Q: What does LDA give for Zr8Pt2AgAu (space group I4/mmm, No. 139) (-0.8% biaxial strain in the (100) plane)?
A: The density of states within about 0.4 eV of the Fermi level is 0.669 states/eV per atom.

Q: What does r²SCAN+D3(BJ)-ATM give for double perovskite Ba2ScNbO6?
A: The calculated band gap is 3.23 eV.

Q: What does GGA-PBEsol give for ordered CaTiSn0.5Si0.5O5 (space group C2, No. 5) (+0.75% biaxial strain in the (010) plane) (remark: without LO-TO splitting)?
A: The highest zone-center phonon is 906 cm-1.

Task: estimate the GGA-PBEsol result for ordered Mg0.4Hg0.4Zn0.2Se (space group R3m, No. 160).
Answer: lowest optical phonon at the zone centre (negative if imaginary) 17.55 cm⁻¹

Q: What does r²SCAN+D3(BJ) give for PtSeSO8 (space group Cm, No. 8) (+1.6% biaxial strain in the (010) plane) (remark: without LO-TO splitting)?
A: The highest zone-center phonon is 1341 cm-1.

Q: What does LDA give for ZrGeO4 (space group I41/a, No. 88) (+1.6% biaxial strain in the (100) plane)?
A: The energy relative to the unstrained cell is 5.860 meV/atom and the mean in-plane stress, positive in tension is 5.907 GPa.

Q: What does r²SCAN+D3(BJ) give for Lu2TaNbO8 (space group P2)?
A: The formation energy is -3.50 eV/atom.

Task: estimate the HSE result for InSnSb (space group F-43m, No. 216) (remark: without LO-TO splitting).
Answer: highest zone-center phonon 75 cm-1

Q: What does PBEsol+D3(BJ) give for BaSr2O3 (space group P-3m1, No. 164)?
A: The electron effective mass is 0.53 m_e.

Task: estimate the BEEF-vdW result for Mn2AlB2 MAB phase (space group Cmmm) (+1% biaxial strain in the (001) plane).
Answer: density of states within about 0.2 eV of the Fermi level 0.488 states/eV per atom, spin polarisation near the Fermi level 25.83 %, largest spin moment on one atom 0.427 μB, energy relative to the unstrained cell 2.895 meV/atom and mean in-plane stress, positive in tension 5.150 GPa
Experiment gives unstrained Mn2AlB2 (Cmmm) an ordered moment of 0.71 μB (for Mn, 1.6 K, neutron powder diffraction).

Q: What does r²SCAN give for zinc-blende Si0.5Ge0.5 (space group F-43m, No. 216) (+3% shear strain between [001] and [110])?
A: The energy relative to the unstrained cell is 4.643 meV/atom and the shear stress is 2.323 GPa.

Task: estimate the r²SCAN+SOC result for Ca2ZnNAs (space group P21/m, No. 11).
Answer: calculated smallest direct gap 1.399 eV